[DFT (r2SCAN)] rock-salt TiN [Fm-3m]: density = 5.392 g cm⁻³, average nearest-neighbor distance ⟨d_NN⟩ = 2.120 Å, length of lattice vector a = 4.240 Å, average nearest-neighbor distance at the 6-coordinate Ti site = 2.120 Å; vs measured: density = 5.39 g/cm³ (B1, 298 K, composition about TiN0.97), a = 4.24 Å (fcc, bulk)
[DFT-PBEsol] ordered AgCl0.6I0.4 [Immm, #71]: elastic Debye temperature θ_D = 146.6 K
[GFN1-xTB (tight binding)] AlB5N6 [P3m1, #156], +2% uniaxial strain along [1-100]: strain energy per atom = 5.045 meV per atom, uniaxial stress (tension positive) = 11.80 GPa
[DFT-PBEsol] MoCrO6 [P4/mmm, #123], at 5 GPa: length of lattice vector a = 3.676 Å, cell length c = 7.301 Å, density = 4.106 g cm⁻³, average nearest-neighbor distance ⟨d_NN⟩ = 1.814 Å, average nearest-neighbor distance at the 6-coordinate Cr site = 1.817 Å
[DFT-PBEsol] Sc2GaAl3N6 [Cm] (remark: doubtful): harmonic average of the effective mass of holes over crystal directions = 2.599 mₑ
[DFT (r2SCAN)] PtCuAsI [P3m1, #156]: density of states N(E) averaged over approximately E_F ± 0.2 eV = 0.562 states/eV per atom, Fermi-surface average of v_F = 3.604 10⁵ m/s
[DFT-PBE] PtZrSi2 [Pmn21, #31]: length of lattice vector a = 4.091 Å, lattice constant b = 5.822 Å, cell length c = 5.350 Å, density = 8.925 g cm⁻³, average nearest-neighbor distance ⟨d_NN⟩ = 2.594 Å, minimum first-shell coordination distance d_min of Zr = 2.786 Å
[GLLB-SC] beta-quartz SiO2, +2.4% biaxial strain in the (10-10) plane (remark: doubtful: the differences between the cells may be largely numerical noise or rounding): harmonic average of the effective mass of holes over crystal directions = 2.775 mₑ
[GFN1-xTB (tight binding)] ordered Sn0.25Si1.25Ge0.5C [P3m1, #156], +2.4% uniaxial strain along [1-100]: volume per atom = 15.2 Å³ per atom
[MACE-MPA-0+D3(BJ) (machine-learned potential)] HgZnSe2 [P3m1]: volume per atom = 26.0 Å³ per atom
[DFT-PBEsol] Ga3NAs2 [I-4m2, #119]: volume per atom = 18.3 Å³ per atom
[DFT-PBEsol] Hf5CuSn3 [P63/mcm]: length of lattice vector a = 8.477 Å, cell length c = 5.745 Å, density = 12.19 g cm⁻³, average nearest-neighbor distance ⟨d_NN⟩ = 2.783 Å, minimum first-shell coordination distance d_min of Hf = 2.649 Å, maximum distance from Hf to its first-shell neighbors = 3.060 Å; vs measured: a = 8.51 Å (X-ray powder diffraction)
[DFT-PBEsol] VMn2SbTe5, 2D form, +2% biaxial strain in its plane: average nearest-neighbor distance ⟨d_NN⟩ = 2.827 Å, out-of-plane distance between the outermost atoms = 13.17 Å, minimum first-shell coordination distance d_min of Sb = 2.943 Å, maximum distance from Sb to its first-shell neighbors = 3.163 Å
[DFT (r2SCAN)] α-InI3O9: static dielectric constant ε_0 = 6.9
[DFT-PBEsol] In2GeSiO7 [Cm, #8], -2% biaxial strain in the (001) plane: strain energy per atom = 5.297 meV per atom, mean biaxial stress (tension positive) = -3.186 GPa
[WC] α-Rh2O3, +1% biaxial strain in the (10-10) plane: calculated direct band gap = 0.830 eV; vs measured: unstrained Rh2O3 (III, Pbca): band gap = 1.2 eV
[DFT-PBE] Pt4ZrLu [F-43m, #216]: density of states N(E) averaged over approximately E_F ± 0.2 eV = 0.644 states/eV per atom
[DFT-PBEsol] AgNb3 [P2/m, #10]: E_f = 0.14 eV per atom
[DFT-PBE] Hg3SeTe2 [P3m1, #156]: density = 7.438 g cm⁻³, average nearest-neighbor distance ⟨d_NN⟩ = 2.796 Å, length of lattice vector a = 4.621 Å, cell length c = 11.30 Å, average nearest-neighbor distance at the 4-coordinate Hg site = 2.829 Å
[PET-OMat-S (machine-learned potential)] MnMgS2 [P-4m2, #115]: volume per atom = 22.5 Å³ per atom
[GW (G0W0@LDA)] HfSSe [P3m1, #156], +3% biaxial strain in the (0001) plane: calculated electronic band gap = 1.45 eV
[DFT-PBE] InTiN2 [C2/m, #12]: volume per atom = 11.5 Å³ per atom
[DFT-PBEsol] SnSi3Ge4 [I-42m], +3.6% shear strain between [001] and [110]: calculated electronic band gap = 0.20 eV
[r²SCAN+rVV10] Sn2CTe2 [I4/mmm, #139] (remark: doubtful: it includes the strain energy of another functional's geometry): E_f = 0.64 eV per atom
[TPSS] ordered NbAs0.5P0.5 [Cm, #8], -4.5% uniaxial strain along [100]: density of states N(E) averaged over approximately E_F ± 0.4 eV = 0.249 states/eV per atom
[rSCAN] ScSbSe2Te, 2D form, +0.5% biaxial strain in its plane: strain energy per atom = 0.409 meV per atom, mean in-plane stress (σ_xx + σ_yy)/2 (negative in compression) = 0.508 N/m
[GFN1-xTB (tight binding)] 3R graphite (C), started as R-3m (form 2): compression modulus = 181 GPa; vs measured: C (diamond, Fd-3m): bulk modulus = 442 GPa (ultrasonic measurement)
[MS2] phenacite-type Ge3N4 (remark: doubtful): harmonic average of the effective mass of holes over crystal directions = 4.787 mₑ
[PBE+U] Mn4NaF13 [I-4, #82]: max. atomic spin moment m_s = 3.880 μB
[DFT-PBEsol] Fe5Pt2Ni4Ag [Pmm2]: magnetic moment per atom = 1.38 μ_B/atom
[B3LYP] ordered WS1.5Te0.5 [Imm2, #44]: calculated electronic band gap = 1.15 eV
[DFT-PBEsol] lithium-intercalated graphite (LiC6), +1.5% biaxial strain in the (0001) plane: length of lattice vector a = 4.374 Å, cell length c = 3.652 Å, density = 2.168 g cm⁻³, average nearest-neighbor distance ⟨d_NN⟩ = 1.581 Å, minimum first-shell coordination distance d_min of Li = 2.338 Å, maximum distance from Li to its first-shell neighbors = 2.338 Å; vs measured: unstrained LiC6 (first-stage graphite intercalation compound, P6/mmm): a = 4.305, c = 3.706 Å